r2SCAN meta-GGA run on Ru2GeSi (Fm-3m) finished: D(E) averaged from about 0.2 eV below to about 0.2 eV above EF = 0.173 states/eV per atom, Fermi velocity averaged over the Fermi surface = 9.131 10⁵ m/s
DFT (PBEsol) run on Co2Fe (C2/m), (001)-plane biaxial strain: +1.5% finished: magnetic moment per atom = 1.91 μB/atom
DFT (PBEsol) run on BiY2O2 (I4/mmm), (001)-plane biaxial strain: +1.5% finished: atomic volume = 20.0 Å^3/atom
SevenNet-l3i5 (machine-learned potential) run on Na3Sb (P6_3/mmc), at the lattice parameters of Na3As finished: minimum optical phonon frequency ω_min at the Γ point (imaginary modes negative) = 41.88 1/cm
PET-OMat-S (machine-learned potential) run on Fe2PtPd3Ni2 (Amm2), +3.6% uniaxial strain along [010] finished: strain energy Es = 7.491 meV per atom, uniaxial stress σ (positive in tension) = 4.942 GPa
r2SCAN+D3(BJ) run on AlAsO4 (I-4), -2% uniaxial deformation along [001] finished: calculated band gap Eg = 5.19 eV
revPBE run on B2 CoSi finished: magnetic moment per atom = 0.31 μB/atom
r2SCAN meta-GGA run on PbSiGe2 (P-4m2) (remark: doubtful: differences from other cells or methods may come from unequal k-meshes, smearings or other settings) finished: elastic stiffness constant C44 = 43.17 GPa, νH = 0.244, polycrystalline longitudinal sound velocity = 4.183 km s⁻¹, speed of sound (shear waves, polycrystal) = 2.434 km s⁻¹, Debye temperature from elastic wave velocities = 271.4 K
PET-OMat-S (machine-learned potential) run on Mo3WN4 (C2/m), -1.5% uniaxial deformation along [010] finished: atomic volume = 10.0 Å^3/atom
rev-vdW-DF2 run on Zn2GeSe3 (P3m1) finished: density = 4.741 g cm⁻³, average nearest-neighbour interatomic distance = 2.503 Å, lattice parameter along the a axis = 4.027 Å, c-axis length = 10.98 Å, d_avg (Se site to first-shell neighbours) = 2.527 Å
r2SCAN meta-GGA run on cubic VSrO3 (Pm-3m), (111)-plane biaxial strain: +1% finished: magnetic moment per atom = 0.20 μB/atom
MACE-MPA-0 (machine-learned potential) run on TiHfBa2O6 (P4/mmm), external pressure of 8 GPa finished: atomic volume = 13.4 Å^3/atom
DFT (PBE) run on Zn3SSeTe (P3m1) finished: calculated band gap Eg = 0.34 eV
DFT (PBE) run on Y2O3 (R-3c), (0001)-plane biaxial strain: -0.75% finished: lattice parameter along the a axis = 5.760 Å, c-axis length = 15.30 Å, density = 5.116 g cm⁻³, average nearest-neighbour interatomic distance = 2.234 Å, minimum distance from O to its nearest neighbors = 2.234 Å, maximum distance from O to its first-shell neighbors = 2.362 Å; vs measured: unstrained Y2O3 (Ia-3): density = 5.031 g/cm³ (theoretical density of full-dense solid)
r2SCAN meta-GGA run on MnNa3K3O4 (P6_3mc) finished: magnetic moment per atom = 0.00 μB/atom
LDA+SOC run on ZrSrSi2 (Amm2) (remark: doubtful: it includes the strain energy of another functional's geometry) finished: heat of formation = -0.50 eV per atom
PBE+D3(BJ) run on In6TeSe2S3 (Cm), -3.6% uniaxial strain along [100], other dimensions held finished: electron effective mass m* = 0.11 m0
CHGNet 0.3.0+D3(BJ) (machine-learned potential) run on Ga2ScN3 (P63mc), +0.8% uniaxial strain along [11-20] finished: strain energy Es = 0.283 meV per atom, uniaxial stress σ (positive in tension) = 0.895 GPa
DFT-LDA run on PbBr2, sheet finished: heat of formation = -1.10 eV per atom
LDA (VWN) run on YNbSe4 (P-6m2) finished: D(E) averaged from about 0.2 eV below to about 0.2 eV above EF = 1.140 states/eV per atom
vdW-DF run on MgSO (R3m), (0001)-plane biaxial strain: -0.8% finished: atomic volume = 15.5 Å^3/atom
optB88-vdW run on NbTaC2 (R-3m) finished: D(E) averaged from about 0.2 eV below to about 0.2 eV above EF = 0.354 states/eV per atom, Fermi velocity averaged over the Fermi surface = 6.974 10⁵ m/s
MACE-MPA-0 (machine-learned potential) run on Ge2Sb2Te5 (Cm) finished: atomic volume = 32.5 Å^3/atom
HSEsol run on stishovite (SiO2) finished: calculated Eg^dir = 7.078 eV; vs measured: optical gap = 8.75 eV (single crystal, 290 K, optical absorption threshold)
SevenNet-0 (machine-learned potential) run on Ba2ZrSnO6 (P4/mmm) (remark: without LO-TO splitting) finished: maximum zone-center phonon frequency (no LO-TO splitting) = 708 1/cm
DFT (PBE) run on MnP-type NiSi (Pnma), (001)-plane biaxial strain: -1% finished: atomic volume = 12.1 Å^3/atom; vs measured: unstrained NiSi (Pnma): volume = 12.10 Å³/atom (diffraction)
DFT-LDA run on Hf4S5Se3, sheet finished: ionization potential = 5.95 eV
DFT (PBE) run on WMo2VSe8 (P-6m2), +1.5% biaxial strain in the (0001) plane finished: D(E) averaged from about 0.4 eV below to about 0.4 eV above EF = 0.148 states/eV per atom, spin polarization near the Fermi level = -28.22 %, maximum local spin moment = 1.160 μB
SevenNet-0 (machine-learned potential) run on FeCo (P-6m2) finished: heat of formation = -0.09 eV per atom
DFT (PBEsol) run on Ga2PAs (P3m1) finished: minimum optical phonon frequency ω_min at the Γ point (imaginary modes negative) = 64.85 1/cm
PBE+D3(BJ) run on AgH2N (P4_2/ncm) finished: heat of formation = 0.20 eV per atom
DFT (PBE) run on Bi2Se3, atomically thin sheet finished: lattice parameter along the a axis = 4.179 Å, average nearest-neighbour interatomic distance = 2.922 Å, vertical height h between the lowest and highest atoms = 7.040 Å, minimum distance from Se to its nearest neighbors = 2.876 Å, maximum distance from Se to its first-shell neighbors = 3.105 Å